Simulation summary

formula  symmetry  case  theory  remark  result  experimental value
Sr₂Zr₂As₃Cl₃  Amm2, no. 38  -  DFT (PBE)  -  lattice parameter along the a axis 6.261 Å; unit-cell parameter b 6.539 Å; length of lattice vector c 13.27 Å; crystallographic density Dx 4.211 g/cm^3; nearest-neighbor distance averaged over all atoms 2.763 Å  -
K3NaTe2O6  P-3  -  HSE06 hybrid DFT  -  calculated Eg^dir 5.098 eV  -
CSi3O8  P3m1  -  DFT (PBEsol)  -  CBM effective mass 0.61 m0  -
gallium arsenide  -  biaxially strained by -1.5% in the (001) plane  GFN1-xTB (tight binding)  without LO-TO splitting  highest phonon wavenumber at q = 0 (without LO–TO splitting) 219 cm^-1  unstrained GaAs (F-43m): highest zone-centre phonon 267.5 cm⁻¹ (zone-centre TO phonon)
Sr₅Re₅Si₆  Cm, no. 8  -  AM05  doubtful: it includes the strain energy of another functional's geometry  ΔHf 0.14 eV/atom  -
manganese gallium nitride  Pm3̄m, no. 221  (001)-plane biaxial strain: +1.5%, cell clamped out of plane  DFT (PBE)  -  D(E) averaged from about 0.2 eV below to about 0.2 eV above EF 0.776 states/eV per atom; electron spin polarization in an energy window around EF -28.21 %; highest spin moment of any atom 1.113 μB; strain energy per atom 8.236 meV atom⁻¹; average in-plane stress (σxx + σyy)/2 (tensile > 0) 7.709 GPa  unstrained Mn3GaN (cubic, Pm-3m): ordered moment 2.34 μB (for Mn, 4.2 K)
marcasite-type ruthenium diphosphide  Pnnm, no. 58  biaxially strained by +3% in the (100) plane  DFT (PBEsol)  -  strain energy per atom 28.88 meV atom⁻¹; average in-plane stress (σxx + σyy)/2 (tensile > 0) 10.42 GPa  -
Sr2RhO4  I4/mmm  -  DFT (PBE)  -  ΔHf -2.10 eV/atom  -
TaNbCo4  P-6m2  -  DFT (PBE)  doubtful: it includes the strain energy of another functional's geometry  ΔHf -0.18 eV/atom  -
Pb₃Sn₂ZnS₆  P4mm, no. 99  -  r2SCAN meta-GGA  -  calculated Eg^dir 0.447 eV  -
MgCdS2  R3m  +3% biaxial strain in the (10-10) plane, other dimensions held  HSE06@PBE  -  calculated Eg^dir 2.622 eV  -
rock salt barium sulfide  Fm3̄m, no. 225  under 1.5 GPa pressure  GW (G0W0@LDA)  -  calculated E_gap 3.58 eV  BaS (rock salt, Fm-3m) at ambient pressure: band gap 3.8 eV
Ga2Al3P5  Imm2  -  MACE-MPA-0 (machine-learned potential)  -  ΔHf -0.55 eV/atom  -
PbGe3  P3m1  -  DFT-LDA  -  D(E) averaged from about 0.2 eV below to about 0.2 eV above EF 0.173 states/eV per atom; arithmetic mean of the Voigt and Reuss shear moduli 34.02 GPa; VRH-averaged elastic modulus E 85.13 GPa; elastic stiffness c11 103.7 GPa; elastic stiffness c12 37.25 GPa; elastic stiffness c13 27.75 GPa  -
NbSi4C3Ge2  P3m1  at 6 GPa  GFN1-xTB (tight binding)  -  mean atomic volume 13.4 Å3/atom  -
GeSi2O6  C2  +3.6% biaxial strain in the (010) plane  DFT-LDA  -  strain energy per atom 11.54 meV atom⁻¹; average in-plane stress (σxx + σyy)/2 (tensile > 0) 4.129 GPa  -
InGa2Al5N8  P-42m  -  PET-MAD-S 1.6 (machine-learned potential)  -  ΔHf -1.18 eV/atom  -
copper(I) oxide  Pn3̄m, no. 224  +4.5% [001]/[110] shear strain  DFT-LDA  -  CBM effective mass 0.97 m0  unstrained Cu2O (Pn-3m): electron mass 0.96 m_e
klockmannite copper(II) selenide  -  biaxially strained by -1.6% in the (0001) plane  DFT (PBEsol)  -  D(E) averaged from about 0.4 eV below to about 0.4 eV above EF 0.299 states/eV per atom; strain energy per atom 7.109 meV atom⁻¹; average in-plane stress (σxx + σyy)/2 (tensile > 0) -3.623 GPa  -
Rb₃As₅O₉  P31m, no. 157  -  MACE-MPA-0 (machine-learned potential)  -  elastic stiffness c44 4.17 GPa; Poisson's ratio (Voigt–Reuss–Hill average) 0.363  -
Ni₇Au  Fm3̄m, no. 225  -  MACE-MPA-0 (machine-learned potential)  -  vL (polycrystal) 5.335 km s⁻¹; transverse sound velocity vt of the polycrystalline aggregate 2.812 km s⁻¹; Debye temperature (elastic) 410.9 K  -
iron  I4/mmm, no. 139  biaxially strained by +2.4% in the (001) plane  r2SCAN meta-GGA  -  net magnetic moment μ 0.00 μ_B/atom  Fe (bct, I4/mmm): saturation moment per atom 2.2 μB (40 K, 0.8 nm film on MgO(001), Au capped, polarised neutron reflection)
Bi₂Sb  C2/m, no. 12  +2% uniaxial strain parallel to [001]  DFT (PBEsol)  -  mean atomic volume 32.9 Å3/atom  -
In2AlGaP3As  Pmm2  at 2 GPa  r2SCAN meta-GGA  -  lowest optical phonon frequency at Γ (imaginary shown as negative) 66.92 cm^-1; ε∞ (isotropic average) 9.204; long-wavelength refractive index n∞ averaged over polarisation directions 3.034  -
rock salt silver chloride  Fm3̄m, no. 225  ε = +1.5% along [110], all other strain components zero  PBEsol+D3  -  calculated Eg^dir 3.077 eV  unstrained AgCl (Fm-3m): smallest direct gap 5.15 eV (single crystal, direct transition at zone centre)
arsenic(III) sulfide  C2/m, no. 12  -  PBE+rVV10L  -  calculated E_gap 0.83 eV  As2S3 (amorphous, glass): band gap 2.4 eV (approximate value)
VMoS2Se2  P-6m2  +1.6% biaxial strain in the (0001) plane  PBE+D3(BJ)  -  net magnetic moment μ 0.15 μ_B/atom  -
Ag4Cr2O5  Fddd  -  PBE+U  -  lattice parameter along the a axis 5.964 Å; unit-cell parameter b 8.555 Å; length of lattice vector c 23.76 Å  -
W₄S₅Se₃  Pm, no. 6  (001)-plane biaxial strain: +3%, cell clamped out of plane  PET-OMat-S+D3(BJ) (machine-learned potential)  -  strain energy per atom 25.41 meV atom⁻¹; average in-plane stress (σxx + σyy)/2 (tensile > 0) 6.934 GPa  -
silver thiogallate  R3m, no. 160  -  MACE-MPA-0 (machine-learned potential)  -  mean atomic volume 19.6 Å3/atom  AgGaS2 (I-42d): volume 21.15 Å³/atom (diffraction)
BaSrHf2O6  P4/mmm  -1% uniaxial strain along [110]  r2SCAN meta-GGA  -  average transverse strain 0.260 %  -
Ge₂Sb₂STe₄  R3m, no. 160  -  rev-vdW-DF2  -  orientationally averaged effective hole mass (harmonic average) 0.683 m0  -